Calculated properties

ZrTiB4 (P6/mmm), (11-24) surface
functional: r²SCAN+rVV10
vacuum work function: 4.10 eV

Hf2Si (I4/mcm)
functional: RPBE
remark: −2.61 eV and −2.16 eV on other faces
RPBE-calculated chlorine adsorption energy ΔE_Cl*: -2.27 eV

zircon (ZrSiO4), sodium at an interstitial site (Na_i)
functional: r²SCAN, against HSE06's band edges
donor ionisation energy (E_C − E_D): 0.84 eV
min(E_T − E_V, E_C − E_T) for the deepest defect level: 0.84 eV

YAlSi (Cmcm), (011) surface
functional: r2SCAN
E_surf: 1.34 J m-2

double perovskite NaLaMgTeO6
functional: HSE06+D3
computed E_g^dir: 5.15 eV
computed band gap with SOC: 5.13 eV
mass density: 5.82 g/cc
decomposition energy (negative if stable): -21 meV atom⁻¹

hcp aluminum, (0001) surface
functional: r2SCAN
E_surf: 0.83 J m-2
expt.: Al (Fm-3m): mean surface energy 1.14 J/m² (in ultra high vacuum or helium)

CuInSeS (I212121)
functional: r2SCAN
volume per atom: 22.8 Å³/atom

ZrNb2Fe9 (R-3m), (01-12) surface
functional: r2SCAN
E_surf: 2.57 J m-2

Zr5N2 (C2/c), (311) surface
functional: PBEsol
vacuum work function: 3.28 eV

WMo (Fd-3m)
functional: r2SCAN
volume per atom: 15.8 Å³/atom

Cd4ZnS5 (I-4)
functional: G₀W₀@r²SCAN (with r²SCAN's spin-orbit coupling added)
computed G0W0+SOC direct band gap: 2.52 eV
computed difference between the direct and fundamental band gaps (G0W0+SOC): 0.00 eV

Fe5Al2Si (I4/mmm)
functional: r2SCAN
remark: the magnetic order is undecided
maximum local moment m_max: 2.72 μ_B
J_s: 0.00 T
absolute DOS spin polarization at E_F: 0.00 %
E(lowest non-FM order) − E(FM): -19 meV per magnetic atom

Pb3O4 (red lead) (P42/mbc)
functional: HSE06
computed E_g^dir: 2.16 eV
computed band gap with SOC: 2.03 eV
expt.: band gap 2.14 eV (red lead)

Zn2NCl (Pna21)
functional: r2SCAN
mass density: 4.42 g/cc
decomposition energy (negative if stable): -106 meV atom⁻¹
crystal binding energy relative to isolated atoms: 2.88 eV per atom

MgSeO4 (magnesium selenate) (Cmcm)
functional: HSE06
computed bandgap: 5.30 eV

orthorhombic bismuth triborate
functional: DD-RSH-CAM with spin-orbit coupling
computed bandgap: 5.48 eV
expt.: BiB3O6 (C2): band gap 4.55 eV (single crystal)

Na3Zn2SbO6 (C2/m)
functional: r2SCAN
bulk modulus K: 113 GPa

Y2GeO5 (yttrium oxyorthogermanate) (C2/c), (10-1) surface
functional: r2SCAN
E_vac − E_VBM: 7.18 eV

rock-salt lead telluride, (110) surface
functional: r2SCAN
E_surf: 0.28 J m-2

La2Sc2Si2O (I4/mmm)
functional: r2SCAN
modulus of rigidity (G): 56 GPa
Young's modulus E: 137 GPa

Ca2Zn5Si (Cmcm), (110) surface
functional: r2SCAN
vacuum work function: 3.04 eV

Tl2Ti4(NO4)(PO4)5 (C2)
functional: HSE06
net spin moment: 0.00 Bohr magnetons per atom

Mg3CdS4 (P-43m)
functional: r²SCAN+rVV10
volume per atom: 23.0 Å³/atom

Th4Si3S (Cmmm), (201) surface
functional: RPBE
remark: on (201), N next to Th, H to Si and Th
dissociative adsorption barrier of gas-phase NH3 (RPBE): 0.18 eV
RPBE energy barrier for NH3 dissociation from the molecularly adsorbed state: 0.91 eV
NH3 dissociation TS energy (RPBE): 0.184 eV
DFT-RPBE energy of side-by-side NH3 dissociation products: -0.57 eV